First-principles data

## hexagonal intermetallic Mg2ScZn6 (P6/mmm), on the lattice of Mg2TiZn6
HSE results
computed band gap Eg: 0.00 eV

## tetragonal ordered Mg0.2Cd0.8O (I-4), -0.75% uniaxial strain along [001]
HSE results
computed band gap Eg: 1.63 eV

## orthorhombic Ga2S2Se (Imm2)
mBJ results
computed band gap Eg: 1.67 eV

## rhombohedral BaCdSe2O6 (R-3), on the lattice of BaSrSe2O6
GGA-PBEsol results
computed band gap Eg: 3.26 eV

## In2AlN2Sb (P3m1)
DFT-LDA results
computed band gap Eg: 0.00 eV

## Sn5S3Te2 (C2/m)
HSE results
computed band gap Eg: 0.00 eV

## rhombohedral RbCa2O6At (R-3)
HSE results
computed band gap Eg: 3.06 eV

## cubic mercury lead sulfide (HgPb3S4) (P-43m)
N12-SX results
computed band gap Eg: 0.75 eV

## BiSb3STe5 (Pm), +1.2% uniaxial strain along [001]
HISS+SOC results
remark: doubtful: the gap is so narrow that the bands may be crossed or inverted
computed band gap Eg: 0.14 eV

## Cu2Sb-type MnAlGe (P4/nmm), +1% biaxial strain in the (110) plane
HSE12 results
computed band gap Eg: 0.00 eV
experiment: unstrained MnAlGe (P4/nmm): band gap 0 eV (metallic, no gap)

## monoclinic InGaAl4N3P3 (Cm), -3% uniaxial strain along [100]
GGA-PBEsol results
computed band gap Eg: 0.41 eV

## C40 CrSi2 (P6_222), +1.5% uniaxial strain along [11-20]
HSE results
computed band gap Eg: 1.35 eV
experiment: unstrained CrSi2 (C40, P6222): band gap 0.35 eV (single crystal)

## NaScOsH6 (F-43m), at 8 GPa
HSE results
computed band gap Eg: 4.21 eV

## tetragonal strontium gallium aluminum sulfide (SrGaAlS4) (P4/nbm)
HSE results
computed band gap Eg: 3.72 eV

## tetragonal ordered BeSe0.5Te0.5 (I-42d), +2.25% biaxial strain in the (100) plane
r2SCAN+D3(BJ) results
computed band gap Eg: 2.41 eV

## monoclinic TlGaSSe (C2/m), +1.5% uniaxial strain along [100]
rVV10 results
computed band gap Eg: 0.16 eV

## tetragonal Zn3S2Te (I-4m2), -1.5% uniaxial strain along [001], other dimensions held
DFT-LDA results
computed band gap Eg: 1.05 eV

## La6FeRuBi2 (R3m)
HSEsol+SOC results
computed band gap Eg: 0.00 eV

## orthorhombic cesium magnesium zinc arsenide (CsMgZn3As3) (Pmm2), on the lattice of CsCdZn3As3
GGA-PBEsol results
remark: doubtful: the gap is so narrow that the bands may be crossed or inverted
computed band gap Eg: 0.13 eV

## orthorhombic RbNaH2I4 (I222)
optB88-vdW results
computed band gap Eg: 3.59 eV

## monoclinic MoTeSe (Cm)
HISS+SOC results
computed band gap Eg: 1.32 eV

## tetragonal Na4Be4AsP3 (I4mm)
GW (G₀W₀@r2SCAN) results
computed band gap Eg: 2.52 eV

## orthorhombic platinum tin sulfide (PtSnS) (Pca2_1)
DD-r2SCANH results
computed band gap Eg: 0.99 eV

## SbO2 (C2/c), on the lattice of BiO2
r²SCAN results
computed band gap Eg: 2.13 eV
experiment: unstrained SbO2 (phase not stated): optical gap 2.95 eV (UV spectroscopy)